Within DFT-r2SCAN, CrPt₂Cd (P4/mmm, no. 123) (+2.4% axial strain along [110] at fixed cross-section) is found to have a D(E) averaged from about 0.4 eV below to about 0.4 eV above EF of 0.689 states/eV per atom, a largest local spin magnetic moment μ_spin of 3.086 μ_B, a strain energy of 6.777 meV/atom and a uniaxial stress σ (positive in tension) of 5.265 GPa.

Measurements on LaFeO3 (Pnma) find an ordered moment of 4.4 μB (for Fe, 110 K, neutron powder diffraction). Within DFT-r2SCAN, LaFeO₃ (P4/mbm, no. 127) is found to have a D(E) averaged from about 0.2 eV below to about 0.2 eV above EF of 0.248 states/eV per atom, a DOS spin polarization near EF of -14.55 % and a largest local spin magnetic moment μ_spin of 3.893 μ_B.

Within DFT-PBEsol, Co₈Ag (I4/mmm, no. 139) is found to have a volume per atom of 11.1 Å^3/atom.

Within DFT-r2SCAN, Hf₄NbN₄ (I4/m, no. 87) is found to have a D(E) averaged from about 0.2 eV below to about 0.2 eV above EF of 0.300 states/eV per atom, a GH of 153.1 GPa, a Hill-averaged Young's modulus of 382.4 GPa, a C11 of 476.9 GPa, a C12 of 176.6 GPa and a C13 of 119.6 GPa.

Within SevenNet-l3i5 (machine-learned potential), Zr₄C₂SbS (P6̄m2, no. 187) is found to have a ΔEf of -1.10 eV per atom.

Within DFT-r2SCAN, CoNiSi2 (Pmc21) (-0.5% biaxial strain in the (001) plane) is found to have a volume per atom of 11.6 Å^3/atom.

H₄Hg₂N₂BrCl (Pmm2, no. 25) (ε_biax = +2.4% in the (001) plane, all other strains zero) was studied in DFT-PBEsol, where its average electron effective mass equals 0.53 m_e.

Within PET-OMat-S+D3(BJ) (machine-learned potential), C₅N₄ (R3c, no. 161) (+1% equibiaxial strain in (112̄0)) is found to have a volume per atom of 14.8 Å^3/atom.

Within DFT-PBEsol, Ga₆AlInAs₇Sb (Cm, no. 8) (-1.5% axial strain along [001] at fixed cross-section) is found to have a computed energy gap of 0.32 eV.

Within HSE06@PBE, Ca₂AsI (P3m1, no. 156) (under +1.12% shear between [0001] and [11̄00]) is found to have a computed min. direct gap of 2.798 eV.

Within DFT-PBEsol, Ti₂InN (R3m, no. 160) is found to have a D(E) averaged from about 0.2 eV below to about 0.2 eV above EF of 0.583 states/eV per atom and an average electron speed at the Fermi level of 2.581 10⁵ m/s.

Mn₃Pt₄Ni₄ (Immm, no. 71) (-1.5% equibiaxial strain in (001)) was studied in DFT-PBEsol (remark: not the ground state), where its first-shell Mn bond distance (max.) equals 2.830 angstrom and its (001) out-of-plane strain equals 1.222 %.

Within rev-vdW-DF2, SeOCl₂ (Pca2₁, no. 29) is found to have an average electron effective mass of 1.45 m_e.

Within DFT (LDA), Zr2RhNiCu2In2 (P-4m2) is found to have a D(E) averaged from about 0.2 eV below to about 0.2 eV above EF of 0.644 states/eV per atom.

WCo₅PtAl (Amm2, no. 38) was studied in EAM (force field), where its volume per atom equals 12.7 Å^3/atom.

Within HSEsol, Ba₂CoZnO₂S₂ (P3m1, no. 156) (+2.4% equibiaxial strain in (0001)) is found to have a magnetic moment of 0.38 μB/atom.

ErIrSi₃ (I4mm, no. 107) (+1.6% axial strain along [001] at fixed cross-section) was studied in DFT-PBEsol, where its magnetic moment equals 0.50 μB/atom.

Within DFT (LDA), Fe₃B₂ (P4/mbm, no. 127) (under 3 GPa) is found to have a magnetic moment of 0.96 μB/atom.

Within DFT-PBEsol, ordered Ta₀.₅Nb₀.₅Ru₂ (P3̄m1, no. 164) is found to have a lowest optical phonon frequency at Γ (imaginary shown as negative) of -112.9 1/cm.

Experimentally, Li (Fm-3m) has a volume of 21.35 Å³/atom (diffraction). Within MACE-MPA-0 (machine-learned potential), fcc Li is found to have a volume per atom of 20.0 Å^3/atom.

Ti₂TaAlIr₄Ru₈ (Fmm2, no. 42) was studied in MACE-MPA-0 (machine-learned potential), where its ΔEf equals -0.35 eV per atom.

Within DFT-HSE06, PbHfS₃ (Pnma, no. 62) is found to have a computed energy gap of 1.66 eV.

In experiments on Ga2AlN3 (alloy, P63mc), the band gap is 4.09 eV (film, photoluminescence peak). Within PBEsol+D3(BJ), Ga₂AlN₃ (F222, no. 22) is found to have a computed energy gap of 2.52 eV.

Within DFT-PBEsol, Au₃Ag₄Cu₂Sb₃ (P3m1, no. 156) is found to have a volume per atom of 18.4 Å^3/atom.

Within DFT-PBEsol, ReNiSn (F4̄3m, no. 216) is found to have a volume per atom of 16.7 Å^3/atom.

Within rVV10, Mo3Pt4Co (Cmm2) is found to have a D(E) averaged from about 0.2 eV below to about 0.2 eV above EF of 0.976 states/eV per atom.

Mg₂Sc₂Pd₃Pt₉ (Cm, no. 8) (Cm configuration, 42% heteroatomic pairs) was studied in DFT-PBEsol, where its volume per atom equals 15.2 Å^3/atom.

Within DFT-HSE06, SrPdAl₃ (I4mm, no. 107) is found to have a bulk modulus B of 71 GPa.

Within LDA (VWN), Cu6CoNi (P-6m2) (remark: doubtful) is found to have a DOS spin polarization near EF of -30.06 %.

Within DFT-PBEsol, Zn2OCl2 (Fddd) is found to have an average electron effective mass of 0.30 m_e.

LiCoC₄O₄ (P4̄3m, no. 215) (under 2 GPa) was studied in DFT-HSE06, where its computed energy gap equals 5.48 eV.

Within DFT-HSE06, ScBiO₄ (Cmmm, no. 65) (+1% equibiaxial strain in (010)) (remark: doubtful: two programs disagree under PBEsol) is found to have a computed energy gap of 1.68 eV.